Computed values

formula & symmetry & system & expt. & method & mean atomic volume [Å^3/atom] \\
\hline
barium strontium titanium oxide (BaSrTi$_2$O$_6$) & Fm-3m & - & - & PBE & 12.7 \\
Ge$_3$Si$_2$C$_3$ & Pm & biaxially strained by +0.8% in the (100) plane & - & MACE-MPA-0 (machine-learned potential) & 14.0 \\
gray As & R-3m & - & volume = 21.33 Å³/atom (78 K, diffraction) & LDA & 20.5 \\
cubic perovskite BaTiO$_3$ & - & under uniaxial strain of -1% in the [111] direction & unstrained BaTiO3 (Pm-3m): volume = 12.89 Å³/atom (diffraction) & r2SCAN & 12.8 \\